Simulation summary

Q: What does r2SCAN+rVV10 give for a Pt_Co center (4-fold site) in FeCo6P4 [No. 187] (1 in 18) (remark: not the ground state; doubtful: the cells may be in different spin or electronic states, so their differences needn't come from the stated change)?
A: The near-Fermi-level density of states (DOS, window half-width ≈ 0.4 eV) is 0.505 states/eV per atom, the spin polarisation in the vicinity of the Fermi level is -28.67 %, the cell spin magnetic moment is 11.01 μB and the largest local magnetic moment (spin contribution) is 3.031 μB.

Q: What does HISS give for the trigonal K2SiH6 (11-20) surface (7.9 Å film)?
A: The calculated band gap is 2.67 eV.

Q: What does r2SCAN meta-GGA give for Li substituting for Ru in RuB [P-6m2] (1 in 18)?
A: The lattice parameter a is 2.851 Å, the unit-cell parameter c is 2.848 Å, the ⟨d⟩ from the doped site to its 6 NNs is 2.188 Å and the change in cell volume per atom is -0.281 %.

Task: estimate the r2SCAN meta-GGA result for Ba2TiNbO6 [No. 123].
Answer: cell volume per atom 13.3 A^3/atom

Q: What does DFT-LDA give for gamma-VH2 [No. 225]?
A: The near-Fermi-level density of states (DOS, window half-width ≈ 0.4 eV) is 0.471 states/eV per atom.

Q: What does DFT (PBEsol) give for the (010) surface of Ba3In2As4 [C2/m] (8.8 Å film)?
A: The E_vac − E_CBM is 3.39 eV.

Task: estimate the r2SCAN meta-GGA result for a Sc_Ir center in B2 IrAl [No. 221] (3.12% Sc).
Answer: lattice parameter a 3.003 Å, ⟨d⟩ from the doped site to its 8 NNs 2.699 Å and change in cell volume per atom 0.940 %

Task: estimate the optPBE-vdW result for Mn6Co5Ge [No. 65].
Answer: total magnetic moment per atom 2.05 Bohr magnetons per atom

Q: What does HISS+SOC give for a (100) film of BaPdSn3 (about 10 Å thick, with Ni for the outermost Pd)?
A: The calculated band gap is 0.00 eV.

Task: estimate the DFT (PBEsol) result for a V_O⁰ center in a sheet of H3OBr (35-atom cell) (remark: doubtful).
Answer: E_vac − E_CBM 2.15 eV

Task: estimate the DFT (PBEsol) result for a Co_Fe center (14-fold site) in VFe4Al3 [No. 123] (1 in 16).
Answer: lattice parameter a 2.834 Å, unit-cell parameter c 11.36 Å, ⟨d⟩ from the doped site to its 14 NNs 2.619 Å and change in cell volume per atom -0.015 %

Task: estimate the r2SCAN+SOC result for a Zr_Pd center in B2 PdCu [No. 221] (1 in 16) (remark: doubtful: it includes the strain energy of another functional's geometry).
Answer: ΔE_sub -1.55 eV

Task: estimate the MS-B86bl result for a P_C center (next to 3 Ta and 3 W) in TaWMo2C4 [No. 156] (1 in 16).
Answer: near-Fermi-level density of states (DOS, window half-width ≈ 0.4 eV) 0.316 states/eV per atom

Task: estimate the HSE06 hybrid DFT result for a H_i⁰ center in Ti2Rh9Cu [No. 123] (48-atom cell).
Answer: near-Fermi-level density of states (DOS, window half-width ≈ 0.4 eV) 0.569 states/eV per atom

Q: What does HSE12s give for TiTaO4 [No. 14]?
A: The calculated band gap is 2.10 eV.

Q: What does optPBE-vdW give for a Ca_La⁰ center (site 1 of 2) in CaLa5S8 [No. 82] (28-atom cell)?
A: The near-Fermi-level density of states (DOS, window half-width ≈ 0.4 eV) is 0.616 states/eV per atom.

Q: What does r2SCAN meta-GGA give for a V_Se⁰ center (next to 1 In and 3 Ti) in CuTi4InSe8 [No. 119] (28-atom cell)?
A: The average outward relaxation of the first-neighbor shell around the defect is -0.072 Å and the greatest distance moved by any host atom is 0.841 Å.

Q: What does r2SCAN meta-GGA give for a Cu_Ni center in Ba3NiO4 [No. 167] (1 in 4)?
A: The cell spin magnetic moment is 7 μB and the largest local magnetic moment (spin contribution) is 1.401 μB.

Task: estimate the DFT (PBEsol) result for the Ti5Nb (110) surface [No. 38] (7.8 Å film).
Answer: γ_surf 2.14 J/m2

Task: estimate the r2SCAN meta-GGA result for the (11-20) surface of AgF2H [R-3m] (5.5 Å film).
Answer: z_max − z_min of the slab's atomic positions 3.554 Å and minimum atomic pair distance r_min 1.132 Å

Task: estimate the PET-OMat-S (machine-learned potential) result for Hf6InN [No. 148].
Answer: Hill shear modulus 52.34 GPa, E_Hill 137.0 GPa, C11 184.2 GPa, C12 84.73 GPa, C13 80.73 GPa and C33 218.8 GPa

Task: estimate the DFT-LDA result for Sc2Mo2Cr7Co [Cmm2] (close pair).
Answer: near-Fermi-level density of states (DOS, window half-width ≈ 0.4 eV) 1.055 states/eV per atom

Q: What does HISS give for the (100) surface of Hf2Si [I4/mcm] (6.5 Å film)?
A: The near-Fermi-level density of states (DOS, window half-width ≈ 0.2 eV) is 0.446 states/eV per atom.

Task: estimate the vdW-DF3-opt1 result for the Ca4O3F2 (110) surface [No. 12] (12.6 Å film).
Answer: calculated minimum direct band gap 2.309 eV

Task: estimate the DFT (PBEsol) result for a Co_Se⁰ center (site 3 of 6) in a sheet of PdCo2Ta4Se12 (38-atom cell, from the pure elements).
Answer: defect formation energy 3.87 eV

Q: What does HSE06 hybrid DFT give for Zr6N5 [No. 12]?
A: The near-Fermi-level density of states (DOS, window half-width ≈ 0.4 eV) is 0.315 states/eV per atom.

Q: What does MS-PBEl give for ScPd14Zn [No. 123]?
A: The near-Fermi-level density of states (DOS, window half-width ≈ 0.4 eV) is 1.100 states/eV per atom.

Task: estimate the r2SCAN0 result for Sr2SiS4 [No. 40].
Answer: calculated maximum gap around the Fermi energy 5.419 eV and calculated HOMO-LUMO energy gap ΔEHL 5.419 eV
In experiments on Sr2SiS4 (monoclinic P21/m), the band gap is 4.35 eV (powder, diffuse reflectance).

Q: What does HSE06 hybrid DFT give for a Hg_Cd⁰ center (next to 2 Se and 2 Te) in Cd2HgSe2Te [No. 8] (36-atom cell)?
A: The calculated maximum gap around the Fermi energy is 0.679 eV and the calculated HOMO-LUMO energy gap ΔEHL is 0.679 eV.

Q: What does HSE06 hybrid DFT give for a neutral Ti vacancy (14-fold site) in Ti2Al [P63/mmc] (36-atom cell)?
A: The near-Fermi-level density of states (DOS, window half-width ≈ 0.4 eV) is 0.649 states/eV per atom.

Task: estimate the r2SCAN meta-GGA result for Ni substituting for Al in delafossite AgAlO2 [R-3m] (25% Ni).
Answer: lattice parameter a 2.889 Å, unit-cell parameter c 18.38 Å, ⟨d⟩ from the doped site to its 6 NNs 1.967 Å and change in cell volume per atom 0.643 %

Task: estimate the r2SCAN+SOC result for the ordered Ba0.5Sr0.5 (10-10) surface [No. 164] (3.7 Å film).
Answer: γ_surf 0.38 J/m2